Simulation summary

rhombohedral CoOsF₆ in R3̄ by PBEsol → average volume per atom 13.2 Å3/atom
rhombohedral BaSrSbCl in R3m by HISS → average volume per atom 37.7 Å3/atom
Ca2MnRe3O16 in Cm by PET-OMAD-S+D3(BJ) (machine-learned potential) → average volume per atom 15.0 Å3/atom
FeB-type LaSi in Pnma by PET-MAD-S 1.6 (machine-learned potential) → average volume per atom 25.5 Å3/atom [experiment: volume 25.16 Å³/atom (diffraction)]
tetragonal MoCoGa in I4mm by PET-OMat-S (machine-learned potential) → average volume per atom 13.4 Å3/atom
monoclinic La₂PtGa in P2₁/m by PBEsol → average volume per atom 25.6 Å3/atom
monoclinic CsGaO₂ in C2/m by SevenNet-0 (machine-learned potential) → average volume per atom 15.5 Å3/atom
SrI2 in R-3m by r2SCAN+D3(BJ) → average volume per atom 45.8 Å3/atom [experiment: SrI2 (Pbca): volume 41.18 Å³/atom (diffraction)]
tetragonal TiPd in P4/mmm by PBEsol → average volume per atom 14.9 Å3/atom [experiment: TiPd (Pm-3m): volume 16.08 Å³/atom (diffraction)]
hexagonal HgP₂ in P6₃/mmc by MACE-MPA-0 (machine-learned potential) → average volume per atom 25.1 Å3/atom
TiRu2Ni in P4/mmm by r2SCAN → average volume per atom 13.1 Å3/atom
Cu3AsTe4 in Pmn21 by PBEsol → average volume per atom 25.8 Å3/atom